Calculated properties

| Formula | Symmetry | Case | Theory | Remark | Result | measured |
|---|---|---|---|---|---|---|
| LiGaVS4 | Imma | +2% biaxial strain in the (100) plane | PBEsol | - | lattice constant a 6.556 Å; lattice constant b 7.342 Å; lattice constant c 10.62 Å; density 3.324 g/cm³; mean distance to the nearest neighbour 2.380 Å; shortest distance from S to its first shell of neighbours 2.367 Å | - |
| orthorhombic CGeSi4 | Imm2 | - | PBEsol | - | lattice constant a 3.587 Å; lattice constant b 3.593 Å; lattice constant c 15.51 Å; density 3.273 g/cm³; mean distance to the nearest neighbour 2.169 Å; shortest distance from Ge to its first shell of neighbours 2.318 Å | - |
| monoclinic Cu2FeO3 | Pc | - | PBE+U | - | lattice constant a 5.516 Å; lattice constant b 5.546 Å; lattice constant c 9.811 Å; β of the conventional cell 119.7 ° | - |
| tetragonal NaCrN2 | I-42d | - | PBE | - | lattice constant a 5.119 Å; lattice constant c 8.258 Å; density 3.162 g/cm³; mean distance to the nearest neighbour 1.958 Å; shortest distance from Cr to its first shell of neighbours 1.777 Å; longest distance from Cr to its first shell of neighbours 1.777 Å | - |
| trigonal Bi3Te2Se | P3m1 | (0001) biaxial strain, ε = -0.8% | PBE+D3(BJ) | - | lattice constant a 4.319 Å; lattice constant c 23.64 Å; density 8.357 g/cm³; mean distance to the nearest neighbour 3.042 Å; shortest distance from Bi to its first shell of neighbours 2.899 Å; longest distance from Bi to its first shell of neighbours 3.254 Å | - |
| tetragonal Cs2SiCl2F4 | I4/mmm | - | r2SCAN | - | lattice constant a 6.944 Å; lattice constant c 8.386 Å; density 3.620 g/cm³; mean distance to the nearest neighbour 2.177 Å; shortest distance from Si to its first shell of neighbours 1.685 Å; longest distance from Si to its first shell of neighbours 1.685 Å | - |
| hexagonal VHI | P6_3/mmc | - | PBE | - | lattice constant a 4.803 Å; lattice constant c 7.148 Å; density 4.160 g/cm³; mean distance to the nearest neighbour 2.116 Å | - |
| rhombohedral TiVO3 | R-3 | - | PBE | not the ground state | lattice constant a 5.038 Å; lattice constant c 14.06 Å; density 4.732 g/cm³; mean distance to the nearest neighbour 1.988 Å; shortest distance from Ti to its first shell of neighbours 1.977 Å; longest distance from Ti to its first shell of neighbours 2.086 Å | - |
| Mo10Ge3Si3 | Fmm2 | -2.4% uniaxial strain along [100] | PBE | - | lattice constant a 4.843 Å; lattice constant b 13.90 Å; lattice constant c 13.97 Å; density 8.913 g/cm³; mean distance to the nearest neighbour 2.532 Å; shortest distance from Si to its first shell of neighbours 2.543 Å | - |
| Fe2CoNi | Pmma | +2% biaxial strain in the (010) plane | PBEsol | - | lattice constant a 5.057 Å; lattice constant b 3.392 Å; lattice constant c 10.13 Å; density 8.765 g/cm³; mean distance to the nearest neighbour 2.458 Å; shortest distance from Fe to its first shell of neighbours 2.455 Å | - |
| monoclinic Hf5N5O2 | C2/m | - | PBEsol | - | lattice constant a 10.31 Å; lattice constant b 3.042 Å; lattice constant c 9.016 Å; density 12.13 g/cm³; mean distance to the nearest neighbour 2.152 Å; β of the conventional cell 105.7 ° | - |
| dolomite-type BaB2TiO6 | - | +3% strain applied along the [0001] axis | PBEsol | - | lattice constant a 4.997 Å; lattice constant c 16.79 Å; density 4.153 g/cm³; mean distance to the nearest neighbour 1.571 Å; shortest distance from O to its first shell of neighbours 1.377 Å; longest distance from O to its first shell of neighbours 1.377 Å | unstrained BaB2TiO6 (R-3): a = 5.026, c = 16.397 Å (single crystal, single-crystal X-ray diffraction) |
| trigonal Ge3Sn | P-3m1 | (0001) biaxial strain, ε = -0.8% | PBEsol | - | lattice constant a 4.128 Å; lattice constant c 13.71 Å; density 5.524 g/cm³; mean distance to the nearest neighbour 2.494 Å; shortest distance from Sn to its first shell of neighbours 2.581 Å; longest distance from Sn to its first shell of neighbours 2.804 Å | - |
| In2Ga2SSe3 | R3m | -0.8% biaxial strain in the (0001) plane | PBE+D3(BJ) | - | lattice constant a 3.821 Å; lattice constant c 48.74 Å; density 5.158 g/cm³; mean distance to the nearest neighbour 2.535 Å; shortest distance from Se to its first shell of neighbours 2.492 Å; longest distance from Se to its first shell of neighbours 2.616 Å | - |
| hexagonal BaBPF10 | P-62m | - | PBE | - | lattice constant a 10.60 Å; lattice constant c 6.235 Å; density 3.028 g/cm³; mean distance to the nearest neighbour 1.632 Å; shortest distance from Ba to its first shell of neighbours 2.647 Å; longest distance from Ba to its first shell of neighbours 2.989 Å | a = 10.225, c = 6.154 Å (single crystal, 200 K, single-crystal X-ray diffraction) |
| TiNbCuAl5 | P4/mmm | -2% biaxial strain in the (001) plane | r2SCAN | - | lattice constant a 3.722 Å; lattice constant c 8.657 Å; density 4.698 g/cm³; mean distance to the nearest neighbour 2.632 Å; shortest distance from Nb to its first shell of neighbours 2.632 Å; longest distance from Nb to its first shell of neighbours 2.894 Å | - |
| wurtzite GaN | P63mc | +3.6% biaxial strain in the (0001) plane | PBE | - | lattice constant a 3.335 Å; lattice constant c 5.163 Å; density 5.592 g/cm³; mean distance to the nearest neighbour 1.982 Å; shortest distance from Ga to its first shell of neighbours 1.982 Å; longest distance from Ga to its first shell of neighbours 2.017 Å | unstrained GaN (P63mc): density = 6.15 g/cm³ (298 K); unstrained GaN (wurtzite, P63mc): a = 3.189, c = 5.185 Å (298 K) |
| hexagonal HfB2 | - | -1.6% strain applied along the [0001] axis | r2SCAN | - | lattice constant a 3.144 Å; lattice constant c 3.422 Å; density 11.35 g/cm³; mean distance to the nearest neighbour 2.041 Å; shortest distance from Hf to its first shell of neighbours 2.494 Å; longest distance from Hf to its first shell of neighbours 2.494 Å | unstrained HfB2 (C32, P6/mmm): a = 3.142, c = 3.474 Å (Hf-rich); unstrained HfB2 (P6/mmm): density = 11.01 g/cm³ |
| Sr4VFe8O17 | C2 | - | PBE+U | - | lattice constant a 10.76 Å; lattice constant b 6.190 Å; lattice constant c 11.89 Å; β of the conventional cell 98.70 ° | - |
| monoclinic AlBN2 | C2/m | - | rVV10 | - | lattice constant a 13.74 Å; lattice constant b 2.772 Å; lattice constant c 5.018 Å; density 2.390 g/cm³; mean distance to the nearest neighbour 1.541 Å; β of the conventional cell 106.8 ° | - |
| monoclinic TaPtSe4 | P2/m | - | r2SCAN+rVV10 | - | lattice constant a 5.986 Å; lattice constant b 3.642 Å; lattice constant c 6.274 Å; density 8.399 g/cm³; mean distance to the nearest neighbour 2.547 Å; β of the conventional cell 90.23 ° | - |
| SnSiO4 | C2 | - | LDA | - | lattice constant a 5.148 Å; lattice constant b 9.212 Å; lattice constant c 8.683 Å; density 3.400 g/cm³; mean distance to the nearest neighbour 1.691 Å; β of the conventional cell 90.13 ° | - |
| orthorhombic SnPb2SiGe4 | Amm2 | (010) biaxial strain, ε = -1.5% | r2SCAN | - | lattice constant a 4.222 Å; lattice constant b 8.649 Å; lattice constant c 12.09 Å; density 6.410 g/cm³; mean distance to the nearest neighbour 2.543 Å; shortest distance from Sn to its first shell of neighbours 2.590 Å | - |
| 1T-VTe2 | P-3m1 | - | PBE+D3(BJ) | - | lattice constant a 3.571 Å; lattice constant c 6.329 Å; density 7.274 g/cm³; mean distance to the nearest neighbour 2.673 Å; shortest distance from Te to its first shell of neighbours 2.673 Å; longest distance from Te to its first shell of neighbours 2.673 Å | a = 3.689, c = 6.405 Å (CdI2 type) |
| tetragonal TaNb3Co8 | P-4m2 | - | LDA | - | lattice constant a 4.659 Å; lattice constant c 6.587 Å; density 10.82 g/cm³; mean distance to the nearest neighbour 2.458 Å; shortest distance from Ta to its first shell of neighbours 2.726 Å; longest distance from Ta to its first shell of neighbours 2.859 Å | - |
| CsCl-type CsAu | Pm-3m | external pressure of 1 GPa | r2SCAN | - | lattice constant a 4.195 Å; density 7.422 g/cm³; mean distance to the nearest neighbour 3.633 Å; shortest distance from Au to its first shell of neighbours 3.633 Å; longest distance from Au to its first shell of neighbours 3.633 Å; change in volume -5.928 % | CsAu (CsCl type, Pm-3m) at ambient pressure: a = 4.263 Å, density = 7.065 g/cm³ |
| trigonal CdSnPbBr6 | P312 | external pressure of 8 GPa | PBEsol | - | lattice constant a 6.740 Å; lattice constant c 6.223 Å; density 6.225 g/cm³; mean distance to the nearest neighbour 2.687 Å; mean distance from the Cd site to its 6 nearest neighbours 2.640 Å | - |
| tetragonal ZnAl2 | I4/mmm | external pressure of 4 GPa | PBEsol | - | lattice constant a 2.758 Å; lattice constant c 11.77 Å; density 4.427 g/cm³; mean distance to the nearest neighbour 2.732 Å; mean distance from the Zn site to its 12 nearest neighbours 2.741 Å | - |
| monoclinic CdHgZnS3 | Cm | - | r2SCAN | - | lattice constant a 13.45 Å; lattice constant b 4.025 Å; lattice constant c 5.767 Å; density 5.588 g/cm³; mean distance to the nearest neighbour 2.408 Å; β of the conventional cell 115.3 ° | - |
| monoclinic W3MoS6Te2 | Pm | (001) biaxial strain, ε = +1.5% | r2SCAN+D3(BJ) | - | lattice constant a 5.691 Å; lattice constant b 3.308 Å; lattice constant c 13.06 Å; density 7.403 g/cm³; mean distance to the nearest neighbour 2.459 Å; shortest distance from Mo to its first shell of neighbours 2.417 Å | - |
| CaCu5-type YCo5 | - | - | PBEsol | - | lattice constant a 4.828 Å; lattice constant c 3.895 Å; density 8.100 g/cm³; mean distance to the nearest neighbour 2.460 Å | a = 4.947, c = 3.976 Å (CaCu5 type, powder, 293 K, graphical interpolation, not corrected for refraction, X-ray diffraction), density = 7.6 g/cm³ (X-ray density) |
| monoclinic WMoGe2Si2 | Cm | (001) biaxial strain, ε = -2% | PBEsol | - | lattice constant a 7.846 Å; lattice constant b 4.509 Å; lattice constant c 9.269 Å; density 9.746 g/cm³; mean distance to the nearest neighbour 2.584 Å; shortest distance from W to its first shell of neighbours 2.588 Å | - |